FeMnO3 in R-3 by r2SCAN meta-GGA => magnetic moment 0.2 μB per atom
cubic diamond (C) by DFT (PBEsol) => orientation-averaged phonon thermal conductivity at room temperature 2324 W m⁻¹ K⁻¹, mean κ_lat of the monoisotopic crystal at room temperature 3219 W m⁻¹ K⁻¹ [measured: thermal conductivity = 2000 W/(m K) (diamond, 293 K)]
Ca2La2IrRu3Sn4 in Fmm2 by PET-MAD-S 1.6 (machine-learned potential) => transverse elastic wave velocity in the polycrystal 1.971 km/s, Debye temperature ΘD from the average sound velocity 225.7 K
Na3BrF2 in P-3m1 by r2SCAN meta-GGA => lowest q = 0 optical phonon frequency ν_opt (minus sign if imaginary) 88.35 cm-1
In4P3Sb in I-42m by DFT-LDA => calculated min. direct gap 0.193 eV
TiAuZn in P4mm by HSE06 hybrid DFT => magnetic moment 0.3 μB per atom
Cu4SnGeS6 in Cm by r2SCAN+D3(BJ)-ATM => enthalpy of formation -0.5 eV/atom
Ti4AgSiN2 in P-6m2 by r2SCAN meta-GGA => calculated band gap 0.0 eV
Mg3BN3 in P4/mmm, uniaxially strained by -1.2% along [110] by PET-OMat-S (machine-learned potential) => energy difference ΔE with respect to the unstrained lattice 0.641 meV per atom, uniaxial stress (+ tensile, − compressive) -1.561 GPa
CaPtLi2 in P4/mmm by DFT (PBEsol) => bulk resistivity × MFP, basal plane 24.33 10⁻¹⁶ Ω m², c-axis resistivity–mean free path product 11.65 10⁻¹⁶ Ω m², Poisson's ratio from the Hill-averaged bulk and shear moduli 0.282, polycrystalline P-wave velocity 3.539 km/s, transverse elastic wave velocity in the polycrystal 1.950 km/s, Debye temperature ΘD from the average sound velocity 243.5 K
SnPbSi2O8 in P2/m by DFT-LDA => calculated band gap 1.2 eV
Rb2PdH2 in I4/mmm by HSE06 hybrid DFT => mean atomic volume 24 Å^3/atom
Ba2ZrSnO6 in Fm-3m by evGW0@r2SCAN => calculated min. direct gap 6.407 eV [measured: BaZr0.5Sn0.5O3 (alloy, Pm-3m): band gap = 4.2 eV (UV-vis diffuse reflectance at room temperature)]
VMo2W3 in P4/mmm by rev-vdW-DF2 => mean atomic volume 15 Å^3/atom
LaRhAs in I41md, -2.25% (001) biaxial strain by HSE06 hybrid DFT => density of electronic states g(E) within roughly 0.2 eV on either side of the Fermi level 0.344 states/eV per atom, energy difference ΔE with respect to the unstrained lattice 7.940 meV per atom, average in-plane normal stress (+ tensile, − compressive) -2.766 GPa
TaNbV3 in Cm, at 6 GPa by r2SCAN meta-GGA => lowest q = 0 optical phonon frequency ν_opt (minus sign if imaginary) 134.7 cm-1
SrPb2SnTe4 in P2/m by HSE06 hybrid DFT (remark: doubtful) => me* 0.14 m0
Sr2Ca2SbBiO in I4mm, +2% uniaxial strain along [001], other dimensions held by r2SCAN+D4+SOC => energy difference ΔE with respect to the unstrained lattice 2.735 meV per atom, uniaxial stress (+ tensile, − compressive) 1.502 GPa
γ-TiAl in P4/mmm, +3.6% [001]/[110] shear strain by SCAN => calculated band gap 0.0 eV [measured: unstrained TiAl (phase not stated): band gap = 0 eV (metallic, no gap)]
SnPtO4 in I41md by r2SCAN meta-GGA => mean atomic volume 11 Å^3/atom
Sn6SiS6O2 in Imm2 by r2SCAN+rVV10 (remark: doubtful) => directionally averaged hole effective mass (harmonic mean) 0.745 m0
LuScCF2 in C2/m by HSE06+D3(BJ) => bulk modulus B 68 GPa
HfRu3B in Pm-3m by AM05 => lowest q = 0 optical phonon frequency ν_opt (minus sign if imaginary) 134.5 cm-1
ScBi2AsSe4Te2 in Cm by rVV10 => enthalpy of formation -0.5 eV/atom